How well do first-principles methods describe BaCu2V2O8 (I-42d)?

### Volume
| source | value | notes |
|---|---|---|
| DFT (r2SCAN) | 12.81 Å³/atom | calculated |
| r²SCAN+U | 12.83 Å³/atom | calculated |
| lab | 12.72 Å³/atom | diffraction |